crystal & space group & case & theory & remark & result & experimental value \\
\hline
Cu2TeSe6 & P-31m & - & DFT (PBEsol) & without LO-TO splitting & highest-frequency Γ mode without LO–TO splitting 184 1/cm & - \\
CrFe5Al2 & I4/mmm & -1.2% uniaxial strain along [001] & MS1 & - & N(E) within ~0.2 eV of EF 0.402 states/eV per atom; spin polarisation in the vicinity of the Fermi level 76.69 %; highest spin magnetic moment among all atomic sites 2.540 μB & - \\
Mg₃Y₃PtCu₂ & P-62m, no. 189 & at 8 GPa & DFT (PBEsol) & - & N(E) within ~0.2 eV of EF 0.954 states/eV per atom & - \\
U₂Mn & P6/mmm, no. 191 & - & DFT (PBEsol) & - & N(E) within ~0.2 eV of EF 1.674 states/eV per atom; average Fermi velocity 2.037 10⁵ m/s; spin polarisation in the vicinity of the Fermi level 10.50 %; shear modulus (VRH average) 117.1 GPa; Young's modulus (Voigt–Reuss–Hill average) 290.2 GPa; c11 358.6 GPa & - \\
MgZrS₂ & P6₃/mmc, no. 194 & - & r2SCAN meta-GGA & - & heat of formation -1.70 eV atom⁻¹ & - \\
CuReO₄ & I4₁cd, no. 110 & - & MACE-MPA-0+D3(BJ) (machine-learned potential) & - & heat of formation -1.45 eV atom⁻¹ & - \\
ordered Mg₀.₅Cd₀.₅BeTe₂ & P3m1, no. 156 & - & HSE06 hybrid DFT & - & calculated lowest direct bandgap 2.412 eV; shear modulus (VRH average) 20.02 GPa; Young's modulus (Voigt–Reuss–Hill average) 52.40 GPa; c11 71.13 GPa; c12 28.68 GPa; c13 27.28 GPa & - \\
Na2UF6 & Immm & - & r²SCAN+SOC & - & highest spin magnetic moment among all atomic sites 1.920 μB; largest orbital moment magnitude on any atom 0.944 μB & - \\
CaCuAuSn2 & P1 & - & SevenNet-0 (machine-learned potential) & - & aggregate shear-wave velocity VS 1.092 km s⁻¹; Debye temperature derived from elastic moduli 129.1 K & - \\
ordered Hf₀.₅Ti₀.₅TaSeTe₃ & P1, no. 1 & - & r²SCAN+D3(BJ) & - & atomic volume 26.8 Å^3/atom & - \\
TiPtSi₂ & Pmmm, no. 47 & -1% uniaxial strain along [010] & PET-MAD-S 1.6 (machine-learned potential) & doubtful: it relaxed to a cell whose proportions differ from the given one's by over 8% & atomic volume 14.0 Å^3/atom & - \\
SnMgS2 & I-42d & - & SCAN & - & electron band mass 0.51 m₀ & - \\
NbPd₂ & Immm, no. 71 & +3% uniaxial strain along [100] & DFT-LDA & - & N(E) within ~0.2 eV of EF 0.634 states/eV per atom; average Fermi velocity 4.903 10⁵ m/s & - \\
C4H12F4O2Se2Sn2 & P-1 & at 2 GPa & r²SCAN+D3(BJ) & - & unit cell dimension a 5.404 Å; b lattice parameter 7.388 Å; lattice parameter c 7.574 Å; calculated density 3.412 g/cm3; mean nearest-neighbour distance 1.407 Å; maximum distance from F to its first-shell neighbors 2.342 Å & - \\
BaPtHgGa2 & I-4m2 & - & r2SCAN meta-GGA & - & atomic volume 23.3 Å^3/atom & - \\
Hf₄SnSe₆Te₄ & P3m1, no. 156 & - & rev-vdW-DF2 & - & atomic volume 27.3 Å^3/atom & - \\
Co₃Pt & P-6m2, no. 187 & - & DFT-LDA & - & N(E) within ~0.2 eV of EF 0.902 states/eV per atom; average Fermi velocity 3.425 10⁵ m/s; spin polarisation in the vicinity of the Fermi level -58.25 %; highest spin magnetic moment among all atomic sites 1.690 μB & - \\
C₂H₂N₆O₄ & P2₁/c, no. 14 & at 2 GPa & HSE06+D3(BJ) & - & atomic volume 10.1 Å^3/atom & C2H2N6O4 (P21/c) at ambient pressure: volume = 11.47 Å³/atom (293 K, diffraction) \\
LaFe2Si & P63/mmc & - & PET-OMat-S (machine-learned potential) & - & wavenumber of the lowest-lying optical phonon at the Brillouin zone centre (negative if imaginary) 47.83 1/cm & - \\
MgPbSnSe₃ & P3m1, no. 156 & - & MACE-MPA-0 (machine-learned potential) & - & c44 32.91 GPa; Poisson's ratio (Hill) 0.306; isotropic aggregate VP 3.588 km s⁻¹; aggregate shear-wave velocity VS 1.897 km s⁻¹; Debye temperature derived from elastic moduli 212.2 K & - \\
Na₅InF₈ & C2/m, no. 12 & - & DFT (PBEsol) & doubtful: it relaxed to a cell whose proportions differ from the given one's by over 8% & calculated lowest direct bandgap 4.562 eV & - \\
Ni2Cu2Al3 & I4mm & -2.4% biaxial strain in the (001) plane & r2SCAN meta-GGA & - & unit cell dimension a 2.850 Å; lattice parameter c 20.55 Å; calculated density 6.477 g/cm3; mean nearest-neighbour distance 2.467 Å; minimum first-shell distance around Al 2.401 Å; maximum distance from Al to its first-shell neighbors 3.160 Å & - \\
MnAl & P4/mmm, no. 123 & +3% uniaxial strain along [110] & r2SCAN meta-GGA & - & N(E) within ~0.2 eV of EF 0.520 states/eV per atom; average Fermi velocity 5.065 10⁵ m/s; spin polarisation in the vicinity of the Fermi level -47.05 %; highest spin magnetic moment among all atomic sites 2.733 μB; energy difference ΔE with respect to the unstrained lattice 5.896 meV/atom; uniaxial tensile stress (negative in compression) 4.796 GPa & unstrained MnAl (τ, P4/mmm): ordered moment = 1.94 μB (for Mn) \\
Gd₂CN₂O₂ & P-3m1, no. 164 & +1.5% biaxial strain in the (0001) plane, other dimensions held & DD-RSH-CAM & - & total magnetic moment per atom 2.00 μB per atom & - \\
ordered In₀.₂₅Ga₀.₃₇₅Al₀.₃₇₅As & P3m1, no. 156 & - & HSE06 hybrid DFT & - & atomic volume 24.2 Å^3/atom & - \\
BeHg3TeSe3 & Cm & - & DFT (PBEsol) & - & calculated density 7.522 g/cm3; mean nearest-neighbour distance 2.481 Å; unit cell dimension a 15.75 Å; b lattice parameter 4.207 Å; lattice parameter c 7.318 Å; ∠(a, c) of the conventional cell 117.4 degrees & - \\
Ni₃Se₂ & Cmcm, no. 63 & - & DFT (PBEsol) & - & N(E) within ~0.2 eV of EF 0.778 states/eV per atom & - \\
WSTe & Cm, no. 8 & - & rVV10 & - & atomic volume 22.7 Å^3/atom & - \\
Ta₂WN₃ & P3, no. 143 & -4.5% biaxial strain in the (0001) plane, other dimensions held & r2SCAN meta-GGA & - & mean nearest-neighbour distance 2.006 Å; minimum first-shell distance around N 1.945 Å; maximum distance from N to its first-shell neighbors 2.116 Å & - \\
Ge3Si3C4 & Imm2 & +1.5% shear strain between [010] and [100] & r2SCAN meta-GGA & - & N(E) within ~0.2 eV of EF 0.115 states/eV per atom; energy difference ΔE with respect to the unstrained lattice 0.756 meV/atom; shearing stress 1.261 GPa & - \\
Hf₃Cu₂AgS₈ & R-3m, no. 166 & - & DFT (PBEsol) & - & c33 129.8 GPa; c44 10.81 GPa; Poisson's ratio (Hill) 0.388; isotropic aggregate VP 4.347 km s⁻¹; aggregate shear-wave velocity VS 1.857 km s⁻¹; Debye temperature derived from elastic moduli 232.5 K & - \\
W3Pt2Ni & P4/mmm & - & DFT-LDA & - & K0 339 GPa & - \\